Formula  Space group  Case  Method  Remark  V/N [A^3/atom]  measured
CdZnS2  P-4m2  -  MACE-MPA-0 (machine-learned potential)  -  23.0  -
SnGeTe2  Cm  -  PET-MAD-S 1.6 (machine-learned potential)  -  30.6  -
orthorhombic C1 N1 Nb2  Pmm2, orthorhombic  -  DFT-LDA  -  11.0  -
cubic Ge1 Mo6 Si1  F4132, cubic  2 + 2 superlattice  DFT-LDA  -  14.4  -
orthorhombic Br2 Cs2 Ge1 I4 Sn1  Pmmm, orthorhombic  1 + 1 superlattice  GGA-PBEsol  -  40.0  -
Ti2TaAlC2  P63/mmc  -  GGA-PBEsol  -  12.8  -
epsilon-TaN  P-62m, hexagonal  -  PET-OMat-S (machine-learned potential)  -  11.6  volume = 11.34 Å³/atom (diffraction)
AlGaN2  P3m1  2 + 2 superlattice  GGA-PBEsol  -  10.9  -
orthorhombic Pb1 S1 Se1 Sn1  Pmm2, orthorhombic  -  GGA-PBE  -  28.3  -
monoclinic Ge4 Ni1 Pd2 Pt1  Pm, monoclinic  1 + 1 superlattice  GGA-PBEsol  -  15.3  -
MoSSe  P-6m2  -  GFN1-xTB (tight binding)  doubtful: it relaxed to a cell whose proportions differ from the given one's by over 8%  19.0  -
trigonal Bi1 F2 La1 Te2  P3m1, trigonal  1 + 1 superlattice  rSCAN  -  27.5  -
rhombohedral Pb3 Sn1 Te4  R3m, rhombohedral  -  PET-OMAD-S (machine-learned potential)  -  32.9  -
orthorhombic As2 In3 N1  Imm2, orthorhombic  -  SevenNet-l3i5 (machine-learned potential)  -  23.8  -
cubic Ga4 P1 Sb3  P-43m, cubic  -  PET-OMAD-S (machine-learned potential)  -  26.2  -
CuPt-ordered GaAlAs2  -  -  GGA-PBE  -  23.8  -
argutite (GeO2)  -  -  PET-OMAD-S (machine-learned potential)  -  9.4  volume = 9.21 Å³/atom (diffraction)
tetragonal Ag2 Bi1 Li4 Sb1  P-4m2, tetragonal  2 + 2 superlattice  PET-OMat-S (machine-learned potential)  -  19.2  -
orthorhombic Au1 Cu1 Sn2  Pmma, orthorhombic  -  GGA-PBE  -  21.7  -
PtAg4  R-3m  -  GGA-PBEsol  -  16.1  -
monoclinic P2 S1 Se1 Th2  P21/m, monoclinic  2 + 2 superlattice  r²SCAN  -  22.6  -
tetragonal Al1 In1 P2  P-4m2, tetragonal  -  GFN1-xTB (tight binding)  -  23.8  -
PbCl2  Fm-3m  -  GGA-PBEsol  -  27.6  PbCl2 (Pnma): volume = 25.91 Å³/atom (diffraction)
monoclinic Mn2 S2 Se1 Te1  Pm, monoclinic  1 + 1 superlattice  rev-vdW-DF2  -  19.9  -
hexagonal S4 Ta1 W1  P-6m2, hexagonal  -  r²SCAN+rVV10  -  18.8  -
trigonal S1 Se1 W1  P-3m1, trigonal  4 + 4 superlattice  PET-OMat-S+D3(BJ) (machine-learned potential)  -  18.8  -
rhombohedral Al1 Ga1 P2  R3m, rhombohedral  -  SevenNet-l3i5 (machine-learned potential)  -  20.8  -
tetragonal Al1 Co2 Fe1  P4/mmm, tetragonal  -  SevenNet-0 (machine-learned potential)  -  11.9  -
monoclinic B4 Co1 Fe2 Ni1  Pm, monoclinic  1 + 1 superlattice  GGA-PBE  -  7.9  -
Ta4MoWCo2  P4/mmm  1 + 1 superlattice  MACE-MPA-0 (machine-learned potential)  -  15.6  -
cubic Ag1 Li2 Sb1  F-43m, cubic  -  PET-OMat-S (machine-learned potential)  -  18.5  volume = 17.83 Å³/atom (diffraction)
Al  -  -  LAK  -  15.8  volume = 16.41 Å³/atom (diffraction)